{"compound": "A15 Nb3Pb", "space_group": "Pm-3n", "system": "neutral Pb vacancy defect, 32-site supercell", "method": "SCAN", "near-Fermi-level density of states (DOS, window half-width ≈ 0.4 eV) [states/eV per atom]": 1.106}
{"compound": "ordered Ga0.5Al0.5As", "space_group": "Cm", "method": "PBE", "GH [GPa]": 40.44, "VRH-averaged elastic modulus E [GPa]": 100.3, "Voigt-Reuss-Hill Poisson ratio ν_VRH": 0.241, "polycrystalline longitudinal elastic wave velocity vl [km s⁻¹]": 5.223, "shear sound speed (polycrystalline) [km s⁻¹]": 3.053, "ΘD (elastic) [K]": 351.4}
{"compound": "LaBi", "system": "(001) film, about 10 Å thick", "method": "PW91", "computed E_gap [eV]": 0.00}
{"compound": "monoclinic ZrO2", "space_group": "P21/c", "measured": "band gap 5.5 eV", "method": "revTPSS", "computed maximum gap around the Fermi energy [eV]": 3.717, "computed ε(lowest unoccupied) − ε(highest occupied) [eV]": 3.717}